Computed values

SbPO4 in P21/m was studied in r2SCAN+rVV10, where its computed band-gap energy equals 4.60 eV.

Measurements on AgVO3 (C2/c) find a volume of 14.08 Å³/atom (diffraction). AgVO3 in R3c was studied in r2SCAN+rVV10, where its atomic volume equals 11.0 A^3/atom.

Within r²SCAN, NbW3 in Fm-3m is found to have a r2SCAN square-wire resistivity ρ (w = 8 nm, T = 300 K) of 17.2 uOhm cm.

Within r2SCAN+rVV10, As2S in Cmcm is found to have a magnetization M of 0.00 μB per atom.

ZnSb2 in P41212 was studied in HSEsol, where its atomic volume equals 30.4 A^3/atom.

Within r²SCAN, AgScS2 (10-14) in R-3m is found to have a surface energy per unit area of 0.33 J m-2.

Within evGW0 from r2SCAN, YAg3Te3 in R3m is found to have a minimum direct band gap (evGW0) of 1.10 eV.

Ni3P2 (201) in C2/m (without spin polarization) was studied in r²SCAN, where its work function equals 4.83 eV.

Within strained cells' levels (r2SCAN, without spin-orbit coupling), Bi2MoO6 in Pca21 (temperature: 900, bands: hse06, carriers: electrons, doping: 19) is found to have a deformation potential Ξ of the conduction band of 2.3 eV.

LiPd3Ge2O6 in C2/m was studied in r²SCAN, where its plasma energy (minimum over polarisation directions) equals 1.12 eV, its second-largest principal plasma energy ħω_p as a fraction of the largest equals 0.97, its fraction of incident solar radiation absorbed by a flat surface equals 60 %, its daylight transmittance at a film thickness of 10 nm equals 65 %, its −ε′/ε″ (633 nm) equals 0.00 and its spectral reflectance at 633 nm equals 32 %.

As measured, TaSbO4 (Pna21) has a band gap of 3.7 eV (powder, diffuse reflectance). stibiotantalite (TaSbO4) was studied in HSE06, where its computed band-gap energy equals 4.16 eV.

Within HSE06, Na2InHf2O2N3 in R-3m (temperature: 300) is found to have a HSE06 lattice thermal conductivity κ_lat in the c direction at 300 K from the phonon Boltzmann equation of 2.75 W/m-K.

NbSbF10 in P-1 was studied in HSE06, where its computed band-gap energy equals 6.97 eV.

Within r²SCAN, Ca2YCu2Si2Se in R-3m (spin-orbit: if heavy) is found to have an electrical resistivity of a square nanowire 8 nm wide at 300 K (r2SCAN, with any SOC correction) of 30.6 uOhm cm.

Within HSE06, GaAlTeO6 in Cmmm is found to have a computed minimum direct band gap of 3.81 eV, a computed band gap with SOC of 3.82 eV, a ρ_calc of 5.94 g cm⁻³ and an E_compound − E_competing phases of 5 meV/atom.

Within r2SCAN+rVV10, LiLa3Y3Al3Se14 (010) in P1 is found to have a surface energy per unit area of 0.78 J m-2.

BaAc3Co3NiC8 in P41 (temperature: 600, bands: hse06, carriers: electrons, doping: 19) was studied in perturbation theory (r2SCAN), where its electronic dielectric constant supplied to AMSET equals 19.9.

Within HSE06, SnGe3O8 in Cmmm is found to have a ΔHf of -1.66 eV/atom.

Within r2SCAN+U, CaV2O5 in Pmmn (temperature: 300) (remark: without scattering by spins) is found to have a maximum directional κL at 300 K from the r2SCAN+U phonon Boltzmann transport equation of 8.23 W/m-K, an average κL at 300 K without isotope scattering (r2SCAN+U, phonon BTE) of 6.39 W/m-K, a κph,a (300 K, r2SCAN+U BTE) of 6.56 W/m-K, a b-axis κL at 300 K from the phonon BTE with r2SCAN+U of 8.23 W/m-K and a κph ∥ c (300 K, BTE, r2SCAN with Hubbard U) of 4.29 W/m-K.

ErZr3Hg4 in Im-3m was studied in r²SCAN (remark: 4f moments left out), where its maximum atomic magnetic moment μ_max equals 0.54 μ_B, its magnetization equals 0.00 T, its absolute value of the spin polarization at EF equals 0.00 % and its energy gain of the FM state over the most stable alternative spin configuration equals -21.9 meV per magnetic atom.

ScMo3C3 in Pm-3m was studied in r²SCAN, where its B0 equals 284 GPa.

Zr3CuSi3As3 in P4/nmm was studied in r²SCAN, where its B0 equals 130 GPa.

Within r²SCAN, ZnInON (11-20) in P3m1 is found to have a surface energy per unit area of 1.22 J m-2.

ZnSnN2 in Pmc21 (temperature: 300) was studied in Boltzmann equation in r2SCAN+rVV10, where its mean phonon thermal conductivity κph at 300 K calculated using r2SCAN with van der Waals corrections equals 56.3 W/m-K, its lowest directional κL at 300 K (r2SCAN, phonon BTE) equals 49.11 W/m-K, its lattice thermal conductivity anisotropy ratio κ_max/κ_min at 300 K (BTE, r2SCAN) equals 1.33, its mean relative spectral width of the phonon modes at 300 K from Boltzmann transport theory at the r²SCAN level equals 0.37 % and its wave-like tunneling fraction of the lattice thermal conductivity at 300 K from the Boltzmann transport equation with r2SCAN equals 0.16 %.

FeCoSi2 in P21/m was studied in r²SCAN, where its ΔHf equals -0.29 eV/atom.

Within r2SCAN+rVV10, magnesite (MgCO3) is found to have a magnetization M of 0.00 μB per atom.

Within Meep, on r2SCAN, HfTiB4 in P6/mmm is found to have an extinction ratio of the wire grid at 248 nm of 34.1 dB and a 248 nm transmittance as a wire-grid polarizer of 44 %.

Pd5TlGe in P4/mmm was studied in r²SCAN, where its B0 equals 151 GPa.

CsMoBr4 in P21/c was studied in r²SCAN, where its B0 equals 10 GPa.

Within r²SCAN, AgPbO2 in R-3m is found to have a ρ_calc of 8.10 g cm⁻³, an E_compound − E_competing phases of 122 meV/atom, an atomisation energy per atom of 3.50 eV/atom and a DOS at EF of 0.42 per eV per atom.

GeSb3O6 in P21 was studied in r2SCAN+rVV10, where its computed band-gap energy equals 2.24 eV.

Within r²SCAN, SrRh3B2 in P6/mmm is found to have a modulus of rigidity (G) of 107 GPa and a modulus of elasticity in tension of 272 GPa.